| crystal | space group | system | functional | result | experiment |
|---|---|---|---|---|---|
| ilmenite-type LiNbO3 | R-3 | - | GGA-PBE | lattice constant a 5.242 angstrom; lattice parameter c 14.43 angstrom; volumetric mass density 4.291 g/cm3; mean nearest-neighbour (NN) spacing 1.947 angstrom; average distance between Nb and its 3 nearest neighbours 1.893 angstrom | a = 5.212, c = 14.356 Å (powder, Powder X-ray Rietveld refinement); LiNbO3 (point group 3m, R3c): density 4.7 g/cm³ (single crystal) |
| Fe<sub>4</sub>Ni | - | slab cut parallel to the (100) plane, around 12 Å thick, {211} surface in the parent cubic setting | GGA-PBEsol | lattice constant a 2.413 angstrom; b-axis length 3.956 angstrom; mean nearest-neighbour (NN) spacing 2.380 angstrom; vertical height h between the lowest and highest atoms 10.22 angstrom | - |
| YIn3 | - | (111) film, about 10 Å thick | GGA-PBEsol | lattice constant a 6.439 angstrom; mean nearest-neighbour (NN) spacing 3.162 angstrom; vertical height h between the lowest and highest atoms 8.227 angstrom | - |
| MoFe<sub>2</sub>B<sub>4</sub> | Immm, #71 | tungsten incorporated on the molybdenum sublattice, substituted fraction x = 1/5 | GGA-PBEsol | lattice constant a 2.960 angstrom; b-axis length 3.064 angstrom; lattice parameter c 12.49 angstrom; mean distance between the dopant and its 12 nearest neighbours 2.367 angstrom; volumetric strain based on volume per atom 0.084 % | - |